Simulation summary

* CsNaRe<sub>2</sub>O<sub>8</sub> (#164): HSE06 theoretical band gap 6.03 eV
* Rb3V2F9 (R3m): r²SCAN+U net magnetic moment μ 0.00 μB/atom
* VWO5 (P4/nmm): PBE average volume per atom 15.4 Å³ per atom
* TiVAl<sub>6</sub> (#123): PBE crystallographic density D<sub>x</sub> 3.53 g cm⁻³, E<sub>hull</sub> (compound itself excluded from the hull) 2 meV atom⁻¹, cohesion energy 4.25 eV atom⁻¹, DOS(E<sub>F</sub>) 0.35 per eV per atom
* ErPdTl (P-62m): PBE average volume per atom 22.2 Å³ per atom; vs measured: volume 21.24 Å³/atom (diffraction)
* Fe<sub>5</sub>(OH)<sub>3</sub>F<sub>7</sub> (#8): r²SCAN+U heat of formation -2.01 eV atom⁻¹
* K<sub>3</sub>Au<sub>5</sub> (#194): r2SCAN crystallographic density D<sub>x</sub> 9.00 g cm⁻³, cohesion energy 2.78 eV atom⁻¹, DOS(E<sub>F</sub>) 0.299 per eV per atom
* NaFe<sub>4</sub>S<sub>4</sub> (#65): r²SCAN+rVV10 maximum magnetic moment on an individual atom 3.06 μ_B, magnetisation μ<sub>0M</sub> 0.00 T, magnetic energy difference ΔE = E<sub>other</sub> − E<sub>FM</sub> (lowest-energy other order) -148 meV per magnetic atom